Computed values

Crystal; Space group; Case; Method; Result; experiment
Mn2P; P4/nmm, No. 129; -; DFT (r2SCAN); "largest local moment 3.45 μ_B; saturation magnetization 0.00 T; unsigned degree of spin polarisation at EF 0.0 %; ferromagnetic stabilization energy relative to the lowest competing magnetic order -91 meV per magnetic atom"; Mn2P (hexagonal, P-62m): ordered moment 1.68 μB (for Mn, 4.2 K, Mn II site)
PtBi2O2Br4; C2/m, No. 12; start: r²SCAN; G0W0@r²SCAN; "minimum direct gap from r²SCAN-based G₀W₀ 2.54 eV; direct QP gap minus fundamental QP gap (G_0W_0 from r2SCAN) 0.04 eV"; -
Mn2FeWO6; P1; -; r²SCAN+U; magnetic moment 0.40 μB/atom; -
Bi3LiO4Br2; Amm2, No. 38; -; r²SCAN+rVV10; "mass density 7.59 g/cm^3; decomposition energy (negative if stable) -48 meV/atom; cohesive energy of the solid 3.82 eV atom⁻¹"; -
Li2MgC2O6; P-1, No. 2; -; r²SCAN+rVV10; "shear modulus 41 GPa; E 105 GPa"; -
VMgLiF7; C222_1, No. 20; -; PBE+U; mass density 3.05 g/cm^3; -
BeNa2Si5O12; C2, No. 5; -; DFT (r2SCAN); calculated bandgap 5.00 eV; -
K3O(N3); P4/mbm; -; r²SCAN+rVV10; cell volume per atom 19.3 Å³/atom; -
TiCdO3; R3c, No. 161; -; hybrid DFT (HSE06); calculated direct gap Eg^dir 4.10 eV; TiCdO3 (Pnma): band gap 2.8 eV (powder, diffuse reflectance)
Mn3Ni3SbAs2; Imm2; -; DFT (r2SCAN); magnetic moment 1.34 μB/atom; -
Ru3UC; Pm-3m, No. 221; -; r²SCAN+rVV10; ΔHf -0.16 eV atom⁻¹; -
Be2ScGdSi2; P-3m1, No. 164; -; DFT (r2SCAN); "mass density 4.64 g/cm^3; decomposition energy (negative if stable) 9 meV/atom; cohesive energy of the solid 4.80 eV atom⁻¹; density of states at the Fermi level 0.47 per eV per atom"; -